1. magnesium scandium silicide (MgSc2Si2) (#127): SCAN+rVV10 (remark: doubtful: it includes the strain energy of another functional's geometry) ΔEf -0.72 eV atom⁻¹
2. ordered Cd0.8Zn0.2Se0.2Te0.8(100) (#119), 9.0 Å film: optPBE-vdW electron affinity 4.19 eV
3. Mg-Zr-Zn compound MgZrZn2, thin film exposing the (110) face, about 9 Å thick, with Li for the outermost Mg: PBEsol computed energy band gap 0.00 eV
4. Ti-Au compound Ti3Au5 (#123): r2SCAN volume 17.0 Å³/atom
5. CrRh (P4/mmm), Co substituting for Rh, 1 in 16: MS-PBEl ΔE_sub 0.37 eV
6. monoclinic double perovskite Sr2ScNbO6(010), 5.7 Å film: r2SCAN surface formation energy 1.18 J m-2
7. barium rhodium boride (BaRh2B2) (#139): r2SCAN volume 17.5 Å³/atom; vs expt.: volume = 17.24 Å³/atom (diffraction)
8. V-W compound V4W5 (#12), (010)-oriented surface, 8.6 Å film: HSE03 (remark: doubtful: it includes the strain energy of another functional's geometry) surface formation energy 3.31 J m-2
9. ordered Hf0.5Ti0.5NiSi (#38): HSE06 computed energy band gap 0.00 eV
10. MoPtNi2 (I-4m2), (100) surface, 7.3 Å film: BEEF-vdW (remark: doubtful: it includes the strain energy of another functional's geometry) surface formation energy 2.47 J m-2
11. copper bismuth sulfide (CuBiS2) (#43), (100)-oriented surface, 9.5 Å film: HISS ionization potential (IP) 5.27 eV
12. NiAs-type NbS: optB88-vdW DOS within ~0.4 eV of EF 0.635 states/eV per atom